How well do first-principles methods describe C6H9Cl3N2O5Sn (P-1)?

Volume. Measurements give 12.87 Å³/atom (120 K, diffraction). Calculations give 12.37 Å³/atom with r2SCAN+rVV10.